According to hybrid DFT (HSE06), titanium ditelluride (TiTe₂) [#186] has a calculated electronic band gap of 0.00 eV. In the lab, TiTe2 (P-3m1) shows a band gap of 0 eV (metallic, no gap). According to DFT (r2SCAN), Ga₂W [#63] (remark: without LO-TO splitting) has an ω_max(Γ) of 279 1/cm. At the DFT (r2SCAN) level, Ti₂In₂O₇ [#12] (-1% biaxial strain in the (001) plane) shows an energy relative to the unstrained structure of 1.865 meV per atom and a mean in-plane normal stress in the tension-positive convention of -2.198 GPa. At the DFT (r2SCAN) level, SiTe2 [I-42d] (+0.8% uniaxial strain along [001]) (remark: without LO-TO splitting) shows an ω_max(Γ) of 377 1/cm. According to r2SCAN+rVV10, SnPb₂Cl₆ [#166] has an average electron effective mass of 0.64 mₑ. At the DFT (r2SCAN) level, Rh₄Nb₃TaLa₂ [#21] shows a lowest ω_opt(Γ) (< 0 if imaginary) of 73.06 1/cm. According to rVV10, Sb₂Se₂Te [#166] (-3% uniaxial strain along [11-20]) (remark: without LO-TO splitting) has an ω_max(Γ) of 182 1/cm. At the PET-MAD-S 1.6 (machine-learned potential) level, NbTaHfC₃ [#156] shows an elastic stiffness c44 of 203.0 GPa, a ν_H of 0.235, an isotropic aggregate V_P of 6.294 km/s, a transverse elastic wave velocity in the polycrystal of 3.705 km/s and a θ_D from the mean sound velocity of 540.6 K. At the r2SCAN+D3(BJ) level, Ge₃Ga₃Sb₃SeS₂ [#157] (+2% uniaxial strain along [11-20], other dimensions held) (remark: without LO-TO splitting) shows an ω_max(Γ) of 296 1/cm. At the DFT (PBEsol) level, rutile zinc fluoride shows a lowest ω_opt(Γ) (< 0 if imaginary) of 56.45 1/cm, a directionally averaged lattice thermal conductivity κ_L at 300 K of 7.493 W/(m·K), a lattice contribution to the thermal conductivity normal to the c axis at 300 K of 6.590 W/(m·K), a lattice thermal conductivity in the c direction at 300 K of 9.300 W/(m·K) and an orientation-averaged phonon thermal conductivity at 300 K for isotopically pure material of 7.567 W/(m·K). At the rVV10 level, PtSnS₂Se₂ [#164] (-1% biaxial strain in the (0001) plane) shows a lowest ω_opt(Γ) (< 0 if imaginary) of 29.42 1/cm. At the DFT (PBEsol) level, Ca3AuSn2 [P4/mmm] shows a DOS within ~0.2 eV of E_F of 0.468 states/eV per atom, a direction-averaged Drude plasma frequency of 5.508 eV, a basal-plane Drude plasma energy ħω_p of 6.279 eV, an intraband plasma frequency ω_p (E ∥ c) of 3.487 eV, a bulk resistivity × MFP, directional mean of 14.30 10⁻¹⁶ Ω m² and a (ρλ)_ab of 11.36 10⁻¹⁶ Ω m².